As measured, unstrained SiO2 (P42/mnm) has an optical gap of 8.75 eV (single crystal, 290 K, optical absorption threshold).
Q: What does LDA give for beta-cristobalite SiO2 [I-42d] (+2.25% shear strain between [100] and [001])?
A: The calculated minimum direct energy gap is 5.623 eV.